Calculated properties

Compound; Space group; System; Functional; Remark; Result; expt.
barium zinc hydride BaZnH₄; #62; -; G₀W₀@r2SCAN (with r2SCAN's spin-orbit coupling added); -; "theoretical least direct gap by G0W0 with spin-orbit coupling 4.97 eV; theoretical excess of the least direct gap over the band gap by G0W0 with spin-orbit coupling 0.03 eV"; -
AgCoSbTe₃; #4; -; r2SCAN+rVV10; -; "density 7.87 g/cm³; energy above competing phases 82 meV/atom; cohesive energy 3.15 eV/atom; states at Fermi level 0.50 per eV per atom"; -
calcium copper gold oxide CaCu₄Au₃O₁₂; #204; -; r²SCAN; -; volume 10.3 Å³ per atom; -
TiAu2; I4/mmm; no spin; r²SCAN; -; "shear modulus 38.6 GPa; Young's modulus 108 GPa"; -
Sc₃B₄Cl; #187; -; r²SCAN; -; "mean surface energy of the equilibrium shape 1.08 J/m²; share of the equilibrium shape on its main form of face 58 %; flatness of the equilibrium shape 3.1; elongation of the equilibrium shape 1; sphericity of the equilibrium shape 0.76; formation energy of a 5 nm particle -0.960 eV per atom"; -
Ra₃SiO(1 0 0) surface; #62; -; r2SCAN+rVV10; -; surface energy 0.52 J/m²; -
cesium bismuth telluride CsBiTe₂; #15; -; r2SCAN+rVV10; -; volume 47.9 Å³ per atom; -
ScInAl2O6; Pna21; -; r²SCAN; -; "density 4.69 g/cm³; energy above competing phases 58 meV/atom; cohesive energy 6.09 eV/atom"; -
HfZr2Ru2Pd2; I4/mmm; -; r²SCAN; -; "density 10.75 g/cm³; energy above competing phases 34 meV/atom; cohesive energy 6.26 eV/atom; states at Fermi level 0.41 per eV per atom"; -
Rb3VTeSe3; Pnma; -; r2SCAN+rVV10; -; bulk modulus 17 GPa; -
PbFCl-type NdOCl; -; -; r2SCAN0; -; formation energy -3.48 eV per atom; formation enthalpy = -1000 kJ/mol (powder, average of published experimental values)
CuGaCOCl₄; #2; -; r2SCAN+rVV10; -; magnetic moment 0.00 μB per atom; -
Ge(1 1 0) surface; -; -; r²SCAN; -; surface energy 1.21 J/m²; Ge (Fd-3m): surface energy = 1.06 J/m² ({111} implied)
Al3TaN4; P63mc; (10-11) surface; r²SCAN; may be polar; surface energy 2.18 J/m²; -
indium aluminum antimonide InAlSb₂; #122; -; r2SCAN+rVV10; -; "shear modulus 27 GPa; Young's modulus 69 GPa"; -
NdTaO4; P21/c; -; r²SCAN; -; formation energy -3.38 eV per atom; -